## brannerite-type ZnV2O6
GLLB-SC results
remark: doubtful
electron band mass: 2.03 m_0

## LuScAl2O6 (P21/c)
DFT (PBEsol) results
ΔEf: -3.13 eV/atom

## InGaN2 (P3m1)
GW (G0W0 from LDA) results
calculated E_gap: 0.82 eV
observed: In0.5Ga0.5N (alloy, wurtzite, P63mc): band gap = 1.75 eV (film, 295 K, optical absorption)

## PbZrO3 (Pnma)
mBJ results
calculated E_gap: 3.60 eV

## Zr2CoRuNi2Si4 (C222)
r2SCAN meta-GGA results
magnetic moment per atom: 0.10 μ_B/atom

## ThPt3 (Pm-3m)
SevenNet-0 (machine-learned potential) results
remark: without LO-TO splitting
highest-frequency Γ mode without LO–TO splitting: 127 cm-1

## GeGa2Te4 (R-3m), +1.6% (0001) biaxial strain
DFT-LDA results
density of states within about 0.2 eV of the Fermi energy: 0.416 states/eV per atom
average in-plane stress (tensile positive): 1.169 GPa

## TaWCN (Cm)
DFT (PBEsol) results
total density of states (TDOS) at EF: 0.095 states/eV per atom